Li₃Tl [Fm3̄m] by SCAN → average volume per atom 17.7 Å3/atom; vs measured: volume = 18.55 Å³/atom (diffraction)
Ca₂PdNiZn [Imm2], -1.5% biaxial strain in the (001) plane by r²SCAN → first-shell Pd bond distance (max.) 2.983 angstrom, ε_zz (z normal to the (001) plane) 1.461 %
Y₃Sc₂AlN₆ [C2/m] by MACE-MPA-0 (machine-learned potential) → lowest zone-center optical phonon frequency (negative if imaginary) -311.0 cm^-1
rhombohedral LaGaO3 [R-3c], +1.2% biaxial strain in the (0001) plane by PBEsol → lowest zone-center optical phonon frequency (negative if imaginary) 45.07 cm^-1, direction-averaged optical dielectric constant 5.133, static refractive index n(0) averaged over directions 2.266, extraordinary minus ordinary refractive index -0.069
Y₂NaAgS₄ [Pm] by r²SCAN → ε_s 14.6
calcium pyrovanadate (Ca₂V₂O₇) [C2/m] by PBEsol → average volume per atom 14.6 Å3/atom
Al₇As₂Sb₅ [R3m] by HSE06 → ΔH_f -0.35 eV/atom
Sr₄NiPtCu₂P₄ [Imm2], -1% biaxial strain in the (001) plane by HSE06 → electronic DOS in a window of about ±0.4 eV centered on the Fermi energy 0.196 states/eV per atom, strain energy E_s 1.658 meV/atom, average in-plane stress (σ_xx + σ_yy)/2 (tensile > 0) -1.473 GPa
gallium(III) arsenide (GaAs) [P4₂/mnm] by PBEsol → average volume per atom 24.3 Å3/atom; vs measured: GaAs (F-43m): volume = 22.59 Å³/atom (diffraction)
ScAgTe2 [R3m] by PET-OMAD-S+D3(BJ) (machine-learned potential) → average volume per atom 26.8 Å3/atom
InBY₄Sb₆ [Cm] by vdW-DF-cx (remark: doubtful: it includes the strain energy of another functional's geometry) → ΔH_f -0.25 eV/atom
ordered Mg₀.₅Cd₀.₅S [R3m], at 6 GPa by HSE12 → calculated bandgap 3.55 eV
Pb2ZrHfO6 [R3m] by HSE06 → calculated bandgap 4.19 eV
Hf2SnS2Se4 [P3m1], -1.5% biaxial strain in the (0001) plane by optB88-vdW → average volume per atom 24.4 Å3/atom
Mn₃AuN [P4̄m2] by PBEsol+DMFT → long-time d-shell moment in the paramagnet (maximum over sites) 3.153 μB, maximum short-time (τ = 0) d-shell moment 3.405 μB
WMn₂Ga [Fm3̄m] by OFR2 → electronic DOS in a window of about ±0.2 eV centered on the Fermi energy 0.690 states/eV per atom, mean carrier speed at the Fermi energy 2.206 10⁵ m/s, spin polarization P close to the Fermi level -81.97 %, highest spin moment of any atom 0.621 μB
TaSn₃S₅Se₃ [Pm] by PBEsol (remark: doubtful: it includes the strain energy of another functional's geometry) → ΔH_f -0.49 eV/atom
rock-salt tin monophosphide [Fm3̄m] by PBEsol → modulus of rigidity (Hill average) 42.17 GPa, Hill-averaged Young's modulus 108.3 GPa, elastic stiffness c11 184.6 GPa, elastic stiffness c12 33.52 GPa, elastic stiffness c44 27.95 GPa, polycrystalline Poisson's ratio ν (Hill average) 0.285
K2AgIrH6 [P-3m1] by PBEsol0+SOC → calculated direct gap E_g,dir 4.502 eV, modulus of rigidity (Hill average) 12.10 GPa, Hill-averaged Young's modulus 31.03 GPa, elastic stiffness c11 37.22 GPa, elastic stiffness c12 11.72 GPa, elastic stiffness c13 -0.18 GPa
Cd3Hg2Zn3S8 [P3m1], at 3 GPa by Stillinger-Weber (force field) → lowest zone-center optical phonon frequency (negative if imaginary) 29.04 cm^-1
CsRbCaBr₄ [I4mm] by LDA → hole effective mass m_h* harmonically averaged over directions 1.963 mₑ
In₃BiTe₄ [I4/mmm] by PET-OMat-S (machine-learned potential) → compression modulus 33 GPa
ordered In₁.₅Ga₀.₅S₁.₅Se₁.₅ [R3] by r²SCAN (remark: without LO-TO splitting) → ω_max(Γ) 287 cm^-1
Ni₄CuAgAl₂ [Cmmm] by HSE06 → calculated bandgap 0.00 eV
MgZnCdGe3As6 [P1] by PBEsol → electronic DOS in a window of about ±0.4 eV centered on the Fermi energy 0.169 states/eV per atom, modulus of rigidity (Hill average) 25.72 GPa, Hill-averaged Young's modulus 67.56 GPa, highest zone-center phonon frequency of the computed cell 313.3 cm^-1, MgZn₂Ge₃As₆–MgCd₂Ge₃As₆ mixing energy (C2 endmembers as reference) 3.496 meV/atom, polycrystalline Poisson's ratio ν (Hill average) 0.314
TiNbGe₂Si₂ [C2] by HSE06 → ΔH_f -0.49 eV/atom
copper aluminum sulfide (CuAlS₂) [P6₃/mmc], +1.2% uniaxial strain along [11-20] by r2SCAN+D3(BJ)-ATM → strain energy E_s 0.904 meV/atom, σ_uniaxial (tensile > 0) 1.302 GPa
BiTaO4 [I41/amd] by r²SCAN → average volume per atom 15.8 Å3/atom; vs measured: BiTaO4 (Pnna): volume = 13.72 Å³/atom (diffraction)
Li₂Ba₂ZrS₅ [C2/m] by r²SCAN → average volume per atom 23.5 Å3/atom
MgScAlS₄ [Imma] by PBEsol → lowest zone-center optical phonon frequency (negative if imaginary) 97.79 cm^-1
ordered Hg₀.₂₅Zn₀.₅Cd₀.₂₅S₀.₂₅Se₀.₇₅ [Cm], +0.75% biaxial strain in the (001) plane by HSE06 → calculated bandgap 1.31 eV
NaBiSe2 [R-3m] by r2SCAN50 → average volume per atom 26.3 Å3/atom